Computed values

## ordered Hf0.5Ti0.5N (space group P-6m2, hexagonal)
DFT-PBE results
density: 9.857 g/cm³
mean distance to the nearest neighbour: 2.192 Å
lattice constant a: 3.061 Å
lattice constant c: 5.281 Å
mean distance from the Ti site to its 6 nearest neighbours: 2.177 Å

## YInGa2O6 (space group Cm)
DFT-PBE results
density: 5.705 g/cm³
mean distance to the nearest neighbour: 1.969 Å
lattice constant a: 12.39 Å
lattice constant b: 3.379 Å
lattice constant c: 6.148 Å
β of the conventional cell: 96.95 °

## TaAl2 (space group Cmmm)
DFT (LDA) results
density: 8.378 g/cm³
mean distance to the nearest neighbour: 2.698 Å
lattice constant a: 3.881 Å
lattice constant b: 12.20 Å
lattice constant c: 3.935 Å
mean distance from the Ta site to its 12 nearest neighbours: 2.814 Å

## lithium bromide (LiBr) (space group I4/mmm, tetragonal)
rev-vdW-DF2 results
density: 2.958 g/cm³
mean distance to the nearest neighbour: 2.617 Å
lattice constant a: 3.746 Å
lattice constant c: 13.90 Å
mean distance from the Br site to its 5 nearest neighbours: 2.662 Å
experiment: LiBr (rock-salt, Fm-3m): density = 3.46 g/cm³

## CoPd (space group Fd-3m)
DFT-PBE results
density: 10.28 g/cm³
mean distance to the nearest neighbour: 2.663 Å
lattice constant a: 7.533 Å

## H2PbRu2As2O10 (space group C2/m, monoclinic)
DFT-PBE results
remark: not the ground state
density: 5.722 g/cm³
mean distance to the nearest neighbour: 1.650 Å
lattice constant a: 9.401 Å
lattice constant b: 6.492 Å
lattice constant c: 7.632 Å
β of the conventional cell: 116.0 °

## Sr2HfPbO6 (space group C2/m, monoclinic)
DFT-r2SCAN results
density: 7.700 g/cm³
mean distance to the nearest neighbour: 2.162 Å
lattice constant a: 10.10 Å
lattice constant b: 5.851 Å
lattice constant c: 5.883 Å
β of the conventional cell: 125.4 °

## ordered MgS0.5Se0.5 (space group P3m1, trigonal)
DFT-PBE results
density: 2.660 g/cm³
mean distance to the nearest neighbour: 2.505 Å
lattice constant a: 4.138 Å
lattice constant c: 13.44 Å
mean distance from the Mg site to its 4 nearest neighbours: 2.530 Å

## Hf3SnO8 (space group Pmm2, orthorhombic)
DFT-PBEsol results
density: 9.837 g/cm³
mean distance to the nearest neighbour: 2.038 Å
lattice constant a: 3.537 Å
lattice constant b: 7.162 Å
lattice constant c: 5.212 Å
mean distance from the Sn site to its 4 nearest neighbours: 2.043 Å

## NaCdHBr2 (space group Pmmm, orthorhombic)
DFT-PBEsol results
density: 4.460 g/cm³
mean distance to the nearest neighbour: 2.529 Å
lattice constant a: 3.703 Å
lattice constant b: 3.830 Å
lattice constant c: 7.775 Å
mean distance from the Cd site to its 2 nearest neighbours: 1.852 Å

## NaAsSTe (space group Pmm2, orthorhombic)
DFT-PBE results
density: 4.165 g/cm³
mean distance to the nearest neighbour: 2.681 Å
lattice constant a: 3.963 Å
lattice constant b: 5.630 Å
lattice constant c: 13.81 Å
mean distance from the As site to its first shell of neighbours: 2.907 Å

## CaZrSn2Si2 (space group Imm2, orthorhombic)
DFT-PBE results
density: 4.929 g/cm³
mean distance to the nearest neighbour: 2.747 Å
lattice constant a: 3.667 Å
lattice constant b: 3.825 Å
lattice constant c: 20.42 Å
mean distance from the Sn site to its first shell of neighbours: 2.689 Å

## NaSn3 (space group Pm-3m, cubic), uniaxially strained by -2.4% along [001]
DFT-PBEsol results
density: 6.187 g/cm³
mean distance to the nearest neighbour: 3.284 Å
shortest distance from Na to its first shell of neighbours: 3.284 Å
longest distance from Na to its first shell of neighbours: 3.338 Å
mean transverse strain: 0.927 %

## GaAl2BN4 (space group Pmm2, orthorhombic)
DFT-PBE results
density: 4.101 g/cm³
mean distance to the nearest neighbour: 1.752 Å

## Cu2InSb (space group P4/mmm, tetragonal)
DFT-PBEsol results
density: 8.494 g/cm³
mean distance to the nearest neighbour: 2.877 Å
lattice constant a: 4.333 Å
lattice constant c: 3.786 Å
mean distance from the Cu site to its 12 nearest neighbours: 2.940 Å

## ordered Na0.5Li0.5Te (space group P63/mmc, hexagonal)
DFT-PBEsol results
density: 4.319 g/cm³
mean distance to the nearest neighbour: 2.988 Å
lattice constant a: 4.775 Å
lattice constant c: 11.11 Å
mean distance from the Te site to its first shell of neighbours: 2.890 Å

## Bi2TiWO8 (space group C2, monoclinic)
DFT-PBE results
density: 8.093 g/cm³
mean distance to the nearest neighbour: 1.948 Å
lattice constant a: 7.118 Å
lattice constant b: 11.45 Å
lattice constant c: 5.049 Å
β of the conventional cell: 129.2 °

## tetragonal SiS2 (space group I-42d)
PBE+D3(BJ) results
density: 2.409 g/cm³
mean distance to the nearest neighbour: 2.141 Å
lattice constant a: 5.383 Å
lattice constant c: 8.773 Å
shortest distance from Si to another atom: 2.141 Å
experiment: a = 5.42, c = 8.718 Å (X-ray diffraction); SiS2 (Ibam): density = 2 g/cm³

## GeTi2O6 (space group C2, monoclinic)
DFT-PBEsol results
remark: doubtful
density: 2.853 g/cm³
lattice constant a: 9.251 Å
lattice constant c: 5.951 Å
β of the conventional cell: 92.37 °

## indium arsenide (InAs), (001) in-plane biaxial strain of +1%
DFT-PBE results
density: 5.310 g/cm³
mean distance to the nearest neighbour: 2.681 Å
shortest distance from In to its first shell of neighbours: 2.681 Å
longest distance from In to its first shell of neighbours: 2.681 Å
strain normal to the (001) plane: -1.105 %
experiment: unstrained InAs (zincblende, F-43m): density = 5.67 g/cm³ (300 K)

## MnNiC2O6 (space group R-3, rhombohedral)
DFT-PBE results
density: 3.939 g/cm³
mean distance to the nearest neighbour: 1.469 Å
lattice constant a: 4.717 Å
lattice constant c: 15.34 Å
mean distance from the Ni site to its 6 nearest neighbours: 2.102 Å

## InB4AlSb6 (space group Cm, monoclinic)
DFT-PBE results
density: 5.524 g/cm³
mean distance to the nearest neighbour: 2.378 Å
lattice constant a: 13.43 Å
lattice constant b: 3.947 Å
lattice constant c: 11.52 Å
β of the conventional cell: 115.6 °

## InSc4Al2N7 (space group I4mm, tetragonal)
DFT-PBE results
density: 4.801 g/cm³
mean distance to the nearest neighbour: 2.119 Å
lattice constant a: 3.163 Å
lattice constant c: 30.88 Å
mean distance from the In site to its 6 nearest neighbours: 2.258 Å

## GaB3N2As2 (space group R3m, rhombohedral)
rev-vdW-DF2 results
density: 5.075 g/cm³
mean distance to the nearest neighbour: 1.757 Å
lattice constant a: 3.196 Å
lattice constant c: 31.06 Å
mean distance from the As site to its first shell of neighbours: 2.010 Å

## LaNiO3 (space group Pm-3m, cubic)
DFT-PBEsol results
density: 7.521 g/cm³
mean distance to the nearest neighbour: 2.049 Å
lattice constant a: 3.785 Å
mean distance from the Ni site to its 6 nearest neighbours: 1.892 Å
experiment: LaNiO3 (rhombohedral, R-3c): density = 7.219 g/cm³

## HfCrSb2 (space group P-3m1, trigonal)
DFT-PBEsol results
remark: not the ground state
density: 9.084 g/cm³
mean distance to the nearest neighbour: 2.743 Å
lattice constant a: 4.019 Å
lattice constant c: 6.195 Å
mean distance from the Hf site to its 8 nearest neighbours: 2.947 Å

## zinc telluride (ZnTe), (001) in-plane biaxial strain of +3.6%
DFT-PBE results
density: 5.265 g/cm³
mean distance to the nearest neighbour: 2.707 Å
shortest distance from Te to its first shell of neighbours: 2.707 Å
longest distance from Te to its first shell of neighbours: 2.707 Å
strain normal to the (001) plane: -3.919 %
experiment: unstrained ZnTe (F-43m): density = 5.54 g/cm³ (286 K)

## Cd3SeTe2 (space group P-3m1, trigonal)
DFT-PBEsol results
density: 7.294 g/cm³
mean distance to the nearest neighbour: 2.918 Å
lattice constant a: 4.138 Å
lattice constant c: 10.31 Å
mean distance from the Cd site to its 6 nearest neighbours: 2.944 Å

## SrZrO3 (space group Pnma)
DFT-PBEsol results
density: 5.512 g/cm³
mean distance to the nearest neighbour: 2.173 Å
lattice constant a: 5.816 Å
lattice constant b: 8.163 Å
lattice constant c: 5.758 Å
mean distance from the Sr site to its 3 nearest neighbours: 2.514 Å
experiment: density = 5.48 g/cm³, a = 4.1 Å (perovskite, on the paper's own axes)

## InAl5Sb6 (space group Pmm2)
DFT-PBEsol results
density: 4.522 g/cm³
mean distance to the nearest neighbour: 2.675 Å
lattice constant a: 4.398 Å
lattice constant b: 13.20 Å
lattice constant c: 6.200 Å
mean distance from the Sb site to its 4 nearest neighbours: 2.692 Å

## ordered Ru2Si0.5Ge0.5 (space group P-6m2, hexagonal)
DFT-PBE results
density: 10.09 g/cm³
mean distance to the nearest neighbour: 2.507 Å
lattice constant a: 4.255 Å
lattice constant c: 5.299 Å
mean distance from the Ru site to its first shell of neighbours: 2.728 Å

## BaSrZrTiO6 (space group I-4)
DFT-PBEsol results
density: 5.772 g/cm³
mean distance to the nearest neighbour: 2.134 Å
lattice constant a: 5.708 Å
lattice constant c: 8.123 Å
mean distance from the Zr site to its 6 nearest neighbours: 2.088 Å